ordered Mg0.5Zn0.5O (Pmc21, No. 26) (uniaxial strain ε = +3% along [100]) was studied in DFT (PBEsol) (remark: without LO-TO splitting), where its top optical phonon equals 544 cm⁻¹.
Within HSEsol, a two-dimensional crystal of ordered MoS0.5Se1.5 (uniaxial strain of -1% in the sheet plane, transverse to the shortest primitive vector) is found to have a computed band gap of 2.17 eV.
Ga2NP (P-6m2, No. 187) was studied in r2SCAN+rVV10 (remark: doubtful), where its density of states within about 0.2 eV of the Fermi level equals 0.036 states/eV per atom.
Within HSE06@PBE, YAgZnP2 (P3m1) is found to have a computed smallest direct gap of 1.477 eV.
Within PET-MAD-S 1.6 (machine-learned potential), MoReO6 (P4/mmm, No. 123) (+2% (001) biaxial strain) is found to have an energy relative to the unstrained cell of 19.65 meV/atom and a mean in-plane stress, positive in tension of 11.22 GPa.
ZrCaO3 (I4/mcm, No. 140) was studied in MACE-MPA-0+D3(BJ) (machine-learned potential), where its volume equals 13.4 Å³ per atom. As measured, ZrCaO3 (Pm-3m) has a volume of 12.99 Å³/atom (diffraction).
Within PET-OMAD-S (machine-learned potential), Pb3C2Ge (Cmc21) (remark: without LO-TO splitting) is found to have a top optical phonon of 518 cm⁻¹.
Within PBE+D3(BJ), ordered In0.1Ga0.1Al0.8P (Cm, No. 8) (remark: doubtful) is found to have a mean electron mass of 0.34 electron masses.